CuSiO₃·H₂O (R3̄) by vdW-DF2 => polycrystalline shear modulus G 36.0 GPa, orientation-averaged Young's modulus 94.7 GPa, Poisson's ratio of a randomly oriented polycrystal 0.314, elastic stiffness coefficient c11 133 GPa, elastic stiffness coefficient c12 63.2 GPa, elastic stiffness coefficient c13 56.1 GPa
Ni (nickel) by GGA-PBE => spin contribution to the Ni magnetic moment 0.68 Bohr magnetons; vs experiment: ordered moment 0.62 μB (for Ni, neutron scattering)
C15 LuRh₂ (Fd3̄m) by r²SCAN => V/N 17.1 A^3/atom; vs experiment: volume 16.58 Å³/atom (diffraction)
infinite-layer LaNiO₂ by r2SCANh => elastic stiffness coefficient c33 267 GPa, elastic stiffness coefficient c44 48.7 GPa, elastic stiffness coefficient c66 96.6 GPa
CeRu4P12 (Im-3) by optB88-vdW => net magnetic moment μ 0.00 μB/atom
rutile (titanium(IV) oxide) by r2SCAN0 => static dielectric constant κ 195.0; vs experiment: static permittivity 173 (rutile, single crystal, along the principal crystal axis)
BiMg2VO6 (Pnma) by HSE => calculated energy gap 4.70 eV
Ca₂InNbO₆ (P2₁/c) by BLYP => static dielectric constant κ 37.5; vs experiment: Ca(In0.5Nb0.5)O3 (alloy, perovskite): static permittivity 30 (ceramic, microwave frequency)
Ag₂In₂GeSe₆ (Cc) by HSE => enthalpy of formation -0.48 eV atom⁻¹
CuCrO2 (R-3m) by B3LYP => calculated energy gap 3.62 eV; vs experiment: band gap 3.2 eV
C (carbon) (Fd3̄m), structure from r2SCAN relaxation by LC-ωPBE => calculated energy gap 10.64 eV; vs experiment: band gap 5.47 eV (diamond II)
matlockite-type bismuth(III) oxyiodide by r2SCANh (remark: the highest polar mode's) => zone-centre transverse optical phonon frequency 461 cm⁻¹
Mg₂Cu (Fddd) by r2SCANh => enthalpy of formation -0.10 eV atom⁻¹; vs experiment: formation enthalpy -29.5 kJ/mol, or -0.102 eV/atom (orthorhombic, 298 K)
Mo₅Ge₃ (P6₃/mcm) by revTPSS => V/N 15.0 A^3/atom
L21 Ni₂HfGa by r2SCAN+rVV10, corrected for spin-orbit coupling => enthalpy of formation -0.57 eV atom⁻¹
rock-salt lead monosulfide by HSE06, corrected for spin-orbit coupling => calculated smallest valence-to-conduction band separation at the same k-point 0.35 eV; vs experiment: smallest direct gap 0.41 eV (rocksalt, 300 K, direct)
Ca₃ZrSi₂O₉ (P2₁/c) by HSE => enthalpy of formation -3.25 eV atom⁻¹
Cs₄Ge(P₂Se₆)₂ (Pca2₁) by LDA => a-axis lattice constant 14.087 Å, b-axis length 7.242 Å, cell parameter along the c axis 23.971 Å; vs experiment: a = 14.327, b = 7.62, c = 24.63 Å (293 K, diffraction, on the paper's own axes)
K2AgIn3Se6 (C2/c) by PBE0 => a-axis lattice constant 11.853 Å, b-axis length 11.825 Å, cell parameter along the c axis 21.468 Å, beta 98.22 degrees
KEuGeS₄ (P2₁) by r2SCAN+D3 => enthalpy of formation -1.32 eV atom⁻¹
BiTeCl (bismuth tellurium chloride) (P6₃mc) by revTPSS => a-axis lattice constant 4.251 Å, cell parameter along the c axis 14.245 Å; vs experiment: a = 4.241 Å
C15 ScIr₂ (Fd3̄m) by GGA-PBE => enthalpy of formation -0.74 eV atom⁻¹; vs experiment: formation enthalpy -198.9 kJ/mol, or -0.6872 eV/atom (powder, direct synthesis calorimetry)
monoclinic zinc tungsten oxide by r2SCANh => enthalpy of formation -2.13 eV atom⁻¹; vs experiment: formation enthalpy -1235 kJ/mol (298 K)
filled skutterudite LaRu₄Sb₁₂ by HSEsol => enthalpy of formation -0.52 eV atom⁻¹
CeCoIn₅ (P4/mmm) by rVV10 => enthalpy of formation -0.23 eV atom⁻¹
α-stannous selenide (Pnma) by r2SCANh => bulk elastic modulus 24 GPa; vs experiment: bulk modulus 31.1 GPa (alpha-SnSe, GeS type, orthorhombic Pnma, synchrotron powder XRD in DAC)
Cs₂ZnSn₃Se₈ (P2₁2₁2₁) by r2SCANh => calculated smallest valence-to-conduction band separation at the same k-point 2.27 eV; vs experiment: band gap 2.12 eV (orthorhombic)
wulfenite (lead molybdenum oxide) by vdW-DF2 => V/N 16.3 A^3/atom; vs experiment: volume 14.88 Å³/atom (diffraction)
RbAuCl4 (C2/c) by r²SCAN => V/N 30.0 A^3/atom; vs experiment: volume 29.33 Å³/atom (diffraction)
half-Heusler TiCoSn by rVV10 => a-axis lattice constant 5.986 Å; vs experiment: a = 6.009 Å (diffraction)
wurtz-stannite AgCd₂GaS₄, structure from r2SCAN relaxation by G₀W₀@PBE => calculated smallest valence-to-conduction band separation at the same k-point 2.13 eV; vs experiment: band gap 2.28 eV (single crystal, 297 K, optical absorption edge)
chalcostibite copper antimony disulphide (Pnma), structure relaxed with r2SCAN+rVV10 by PBE0 => calculated smallest valence-to-conduction band separation at the same k-point 2.33 eV; vs experiment: smallest direct gap 1.6 eV (300 K, optical absorption)